{"formula": "GaAlI6O18", "sg": "P3", "xc": "DFT (PBEsol)", "shear modulus (Hill average) [GPa]": 21.76, "Young's modulus (Hill average) [GPa]": 55.25, "highest zone-centre vibration of the computed cell [cm⁻¹]": 794.0, "energy of mixing from AlI3O9 and GaI3O9 in the P63 structure [meV/atom]": -0.036, "Poisson's ratio (Hill average)": 0.269, "longitudinal speed of sound in a polycrystal [km/s]": 3.630}
{"formula": "Ga3In3As2P4", "sg": "Cm", "xc": "MACE-MPA-0 (machine-learned potential)", "shear modulus (Hill average) [GPa]": 30.62, "Young's modulus (Hill average) [GPa]": 79.44, "highest zone-centre vibration of the computed cell [cm⁻¹]": 340.4, "energy of mixing from InGaAs2 and InGaP2 in the R3m structure [meV/atom]": -5.325}
{"formula": "Cd2TeSe", "sg": "P-4m2", "xc": "PET-OMAD-S (machine-learned potential)", "shear modulus (Hill average) [GPa]": 13.66, "Young's modulus (Hill average) [GPa]": 37.20, "energy of mixing from CdTe and CdSe in the F-43m structure [meV/atom]": 14.38, "Poisson's ratio (Hill average)": 0.362, "longitudinal speed of sound in a polycrystal [km/s]": 3.311, "transverse speed of sound in a polycrystal [km/s]": 1.540}
{"formula": "SnGeO4", "sg": "Cmmm", "xc": "rigid-ion Morse (force field)", "shear modulus (Hill average) [GPa]": 136.7, "Young's modulus (Hill average) [GPa]": 346.2}
{"formula": "zinc-blende InP", "sg": "F-43m", "xc": "r2SCAN meta-GGA", "shear modulus (Hill average) [GPa]": 34.37, "Young's modulus (Hill average) [GPa]": 88.32, "elastic constant C11 [GPa]": 98.18, "elastic constant C12 [GPa]": 53.55, "elastic constant C44 [GPa]": 45.91, "longitudinal speed of sound in a polycrystal [km/s]": 4.931, "experiment": "shear modulus 34.3 GPa (isotropic average of measured elastic constants), Young's modulus 89 GPa, C11 101.1 GPa (zincblende, 300 K), C12 58 GPa (cubic, single crystal, 298 K), C44 45.6 GPa (zincblende, 300 K), longitudinal speed of sound 4.99 km/s"}
{"formula": "indium gallium aluminum antimonide InGa2AlSb4", "sg": "Cm", "xc": "DFT (PBE)", "remark": "doubtful", "shear modulus (Hill average) [GPa]": 24.17, "Young's modulus (Hill average) [GPa]": 61.12, "Poisson's ratio (Hill average)": 0.264, "Vickers hardness (empirical estimate) [GPa]": 3.649, "longitudinal speed of sound in a polycrystal [km/s]": 3.867, "transverse speed of sound in a polycrystal [km/s]": 2.189}
{"formula": "copper indium aluminum oxide Cu2InAlO4", "sg": "P-6m2", "xc": "SevenNet-0 (machine-learned potential)", "shear modulus (Hill average) [GPa]": 36.43, "Young's modulus (Hill average) [GPa]": 100.4, "elastic constant C11 [GPa]": 164.2, "elastic constant C12 [GPa]": 85.57, "elastic constant C13 [GPa]": 104.5, "elastic constant C33 [GPa]": 442.9}
{"formula": "Hg2TeSe", "sg": "P-4m2", "xc": "r2SCAN+D3(BJ)-ATM", "remark": "doubtful", "shear modulus (Hill average) [GPa]": 10.54, "Young's modulus (Hill average) [GPa]": 29.40, "Poisson's ratio (Hill average)": 0.395, "longitudinal speed of sound in a polycrystal [km/s]": 2.777, "transverse speed of sound in a polycrystal [km/s]": 1.157, "elastic Debye temperature [K]": 122.7}
{"formula": "zirconium titanium nitride Zr2TiN3", "sg": "P2/m", "xc": "PET-OMAD-S (machine-learned potential)", "shear modulus (Hill average) [GPa]": 135.7, "Young's modulus (Hill average) [GPa]": 343.6, "Poisson's ratio (Hill average)": 0.267}
{"formula": "Ga3InAl2AsN5", "sg": "P3", "xc": "PET-MAD-S 1.6 (machine-learned potential)", "shear modulus (Hill average) [GPa]": 86.28, "Young's modulus (Hill average) [GPa]": 219.1, "highest zone-centre vibration of the computed cell [cm⁻¹]": 660.0, "energy of mixing from Al2InGa3As6 and Al2InGa3N6 in the P31m structure [meV/atom]": 136.9, "Poisson's ratio (Hill average)": 0.269, "Vickers hardness (empirical estimate) [GPa]": 13.03}
{"formula": "Al3Ga3AsP5", "sg": "Cm", "xc": "GFN1-xTB (tight binding)", "shear modulus (Hill average) [GPa]": 35.27, "Young's modulus (Hill average) [GPa]": 89.03, "highest zone-centre vibration of the computed cell [cm⁻¹]": 392.6, "energy of mixing from GaAlAs2 and GaAlP2 in the Cm structure [meV/atom]": -15.80, "Poisson's ratio (Hill average)": 0.262, "Vickers hardness (empirical estimate) [GPa]": 5.326}
{"formula": "La-Sn-Pb compound LaSn2Pb", "sg": "P4/mmm", "xc": "PET-OMat-S (machine-learned potential)", "shear modulus (Hill average) [GPa]": 20.56, "Young's modulus (Hill average) [GPa]": 54.31, "highest zone-centre vibration of the computed cell [cm⁻¹]": 124.7, "energy of mixing from LaPb3 and LaSn3 in the Pm-3m structure [meV/atom]": 8.394, "Poisson's ratio (Hill average)": 0.321, "longitudinal speed of sound in a polycrystal [km/s]": 3.049}
{"formula": "Bi4P4TeS5", "sg": "P2/m", "xc": "SevenNet-l3i5 (machine-learned potential)", "remark": "doubtful: it relaxed to a cell whose proportions differ from the given one's by over 8%", "shear modulus (Hill average) [GPa]": 6.35, "Young's modulus (Hill average) [GPa]": 16.70, "highest zone-centre vibration of the computed cell [cm⁻¹]": 516.7}
{"formula": "zincblende CdSe", "sg": "F-43m", "xc": "PET-OMAD-S (machine-learned potential)", "shear modulus (Hill average) [GPa]": 14.65, "Young's modulus (Hill average) [GPa]": 40.12, "elastic constant C11 [GPa]": 62.15, "elastic constant C12 [GPa]": 45.66, "elastic constant C44 [GPa]": 21.52, "Poisson's ratio (Hill average)": 0.369, "experiment": "CdSe (F-43m): Young's modulus 53 GPa (film, on GaSb (211)B substrate, nanoindentation); CdSe (P63mc): shear modulus 15 GPa (polycrystal, 298 K), Poisson's ratio 0.37"}
{"formula": "Ti-Mo compound Ti2Mo5", "sg": "Fmmm", "xc": "MACE-MPA-0 (machine-learned potential)", "shear modulus (Hill average) [GPa]": 71.20, "Young's modulus (Hill average) [GPa]": 193.3, "Poisson's ratio (Hill average)": 0.357}
{"formula": "CdHgTe2", "sg": "Cm", "xc": "SevenNet-0+D3(BJ) (machine-learned potential)", "shear modulus (Hill average) [GPa]": 8.03, "Young's modulus (Hill average) [GPa]": 22.59, "Poisson's ratio (Hill average)": 0.406, "longitudinal speed of sound in a polycrystal [km/s]": 2.752, "transverse speed of sound in a polycrystal [km/s]": 1.092, "elastic Debye temperature [K]": 112.6}
{"formula": "ScInAlGaO6", "sg": "R3", "xc": "DFT (PBEsol)", "shear modulus (Hill average) [GPa]": 89.72, "Young's modulus (Hill average) [GPa]": 233.9, "elastic constant C11 [GPa]": 345.2, "elastic constant C12 [GPa]": 160.7, "elastic constant C13 [GPa]": 121.3, "elastic constant C33 [GPa]": 302.6}
{"formula": "AlInPAs", "sg": "P3m1", "xc": "DFT (PBE)", "shear modulus (Hill average) [GPa]": 33.38, "Young's modulus (Hill average) [GPa]": 85.03, "elastic constant C11 [GPa]": 109.4, "elastic constant C12 [GPa]": 42.50, "elastic constant C13 [GPa]": 31.86, "elastic constant C33 [GPa]": 132.4}
{"formula": "Ni-Cu compound NiCu6", "sg": "C2/m", "xc": "EAM (force field)", "shear modulus (Hill average) [GPa]": 53.36, "Young's modulus (Hill average) [GPa]": 142.7, "Poisson's ratio (Hill average)": 0.337, "longitudinal speed of sound in a polycrystal [km/s]": 4.942, "transverse speed of sound in a polycrystal [km/s]": 2.451, "elastic Debye temperature [K]": 360.3}
{"formula": "Ga5PAs4", "sg": "R3m", "xc": "PET-OMAD-S+D3(BJ) (machine-learned potential)", "shear modulus (Hill average) [GPa]": 39.03, "Young's modulus (Hill average) [GPa]": 99.41, "elastic constant C11 [GPa]": 134.4, "elastic constant C12 [GPa]": 47.40, "elastic constant C13 [GPa]": 38.00, "elastic constant C33 [GPa]": 142.7}
{"formula": "WMoGeSi3", "sg": "Amm2", "xc": "PET-OMat-S (machine-learned potential)", "shear modulus (Hill average) [GPa]": 147.7, "Young's modulus (Hill average) [GPa]": 354.0, "Poisson's ratio (Hill average)": 0.199, "longitudinal speed of sound in a polycrystal [km/s]": 6.755, "transverse speed of sound in a polycrystal [km/s]": 4.142, "elastic Debye temperature [K]": 564.2}
{"formula": "HfZrNbN3", "sg": "Imm2", "xc": "MACE-MPA-0 (machine-learned potential)", "shear modulus (Hill average) [GPa]": 98.73, "Young's modulus (Hill average) [GPa]": 264.1, "Poisson's ratio (Hill average)": 0.337}
{"formula": "Zr3Hf3N6S2O", "sg": "Cm", "xc": "MACE-MPA-0+D3(BJ) (machine-learned potential)", "shear modulus (Hill average) [GPa]": 67.18, "Young's modulus (Hill average) [GPa]": 177.8, "highest zone-centre vibration of the computed cell [cm⁻¹]": 660.7, "energy of mixing from HfZrN2O and HfZrN2S in the Cm structure [meV/atom]": 57.37, "Poisson's ratio (Hill average)": 0.324, "longitudinal speed of sound in a polycrystal [km/s]": 5.636}
{"formula": "Nb2Ta2ZrHfN6", "sg": "Cm", "xc": "MACE-MPA-0 (machine-learned potential)", "shear modulus (Hill average) [GPa]": 163.0, "Young's modulus (Hill average) [GPa]": 417.3, "highest zone-centre vibration of the computed cell [cm⁻¹]": 634.6, "energy of mixing from HfTaNbN3 and ZrTaNbN3 in the Cm structure [meV/atom]": -6.515, "Poisson's ratio (Hill average)": 0.280, "longitudinal speed of sound in a polycrystal [km/s]": 6.907}